{"compound": "spinel MnLu2Se4", "method": "DFT-PBE", "formation energy [eV per atom]": -1.40}
{"compound": "CaO6Br", "space_group": "P21/m, #11", "method": "DFT (r2SCAN)", "formation energy [eV per atom]": -0.68}
{"compound": "CoK2Cl6", "space_group": "Fm-3m, #225", "method": "r²SCAN+U", "formation energy [eV per atom]": -1.28}
{"compound": "PdBa2O2I2", "space_group": "I4/mmm, #139", "method": "DFT-PBE", "formation energy [eV per atom]": -1.66}
{"compound": "Ir3EuP", "space_group": "I4mm, #107", "method": "DFT (r2SCAN)", "formation energy [eV per atom]": -0.69}
{"compound": "HfPbBa2O6", "space_group": "P4/mbm, #127", "method": "hybrid DFT (HSE06)", "formation energy [eV per atom]": -2.57}
{"compound": "OsKGe2", "space_group": "R-3m, #166", "method": "r²SCAN+rVV10", "formation energy [eV per atom]": 0.09}
{"compound": "MgAl2H8", "space_group": "Immm", "method": "DFT (r2SCAN)", "formation energy [eV per atom]": -0.10, "experimental value": "MgAl2H8 (P-3m1): formation enthalpy -80.33 kJ/mol (powder, Calvet microcalorimetry)"}